First-principles data

Co2MnO4 (space group I-4)
functional: r2SCAN+U
mass per unit volume: 4.24 g/cm^3
E_compound − E_competing phases: 263 meV per atom

ZnSmSb2 (space group P4/nmm, No. 129)
functional: the free ion's multiplets
effective paramagnetic moment μ_eff of the isolated f-electron ion at room temperature: 1.6 Bohr magnetons

ramsdellite MnO2 (space group Pnma, No. 62)
functional: r2SCAN+U
mean atomic volume: 10 Å3/atom
experiment: volume 9.87 Å³/atom (diffraction)

ZnPtF6 (space group R-3)
functional: HSE
theoretical min. direct gap: 4.37 eV

ordered CsI0.8Br0.2 (space group I4/m, No. 87)
functional: HSE
net magnetization: 0.0 μ_B/atom

VFeSiO4 (space group C2/c, No. 15)
functional: r2SCAN+U
largest atomic magnetic moment: 3.44 Bohr magnetons
saturation magnetisation μ_0M_s: 0.00 T
magnetic energy difference ΔE = E_other − E_FM (lowest-energy other order): -141 meV per magnetic atom

Ni6Ge2P (space group P-6)
functional: r²SCAN
enthalpy of formation: -0.3 eV per atom

Ce3B2N4 (space group Immm, No. 71), spin-unpolarized
functional: r²SCAN
elastic shear modulus: 103 GPa
Young's modulus E: 255 GPa

Ti2ZnMgO6 (space group R3, No. 146)
functional: r²SCAN
mean atomic volume: 10 Å3/atom

Ni4CuAl3 (space group R-3m)
functional: r²SCAN
mass per unit volume: 6.85 g/cm^3
E_compound − E_competing phases: 8 meV per atom
cohesion energy: 4.68 eV per atom
total density of states (TDOS) at E_F: 0.47 per eV per atom

VTiAs (space group I4/mmm, No. 139)
functional: r²SCAN
bulk modulus B: 166 GPa

CuBi2O4 (space group I4cm, No. 108)
functional: r²SCAN
mass per unit volume: 8.35 g/cm^3
E_compound − E_competing phases: 88 meV per atom
cohesion energy: 3.91 eV per atom
experiment: CuBi2O4 (kusachiite, P4/ncc): density 8.5 g/cm³

BOF (space group Pca21, No. 29)
functional: evGW0 from PBE
E_g^dir (evGW₀): 13.63 eV

VBr2Cl (space group C2/m)
functional: r2SCAN+U+rVV10
theoretical min. direct gap: 1.30 eV

WCaO4 (space group P2/c, No. 13)
functional: r2SCAN+U
mass per unit volume: 6.24 g/cm^3
E_compound − E_competing phases: 26 meV per atom
experiment: WCaO4 (scheelite, I41/a): density 6.1 g/cm³ (synthetic)

ordered GeTe0.5S0.5 (space group R3m, No. 160)
functional: GGA-PBE
enthalpy of formation: -0.1 eV per atom